Compound & Space group & System & Method & Calculated direct band gap [eV] & experimental value \\
\hline
Cd3ZnS3Te & P3m1 & -1% uniaxial strain along [11-20] & CAM-B3LYP & 3.090 & - \\
β-quartz silicon dioxide & - & - & evGW0@r2SCAN & 9.411 & SiO2 (P42/mnm): optical gap = 8.75 eV (single crystal, 290 K, optical absorption threshold) \\
ordered Rb$_{0.5}$Na$_{2.5}$As & Immm & -1% biaxial strain in the (010) plane & r²SCAN & 0.197 & - \\
ZrNaPO$_{5}$ & C2/c & - & mBJ & 5.290 & - \\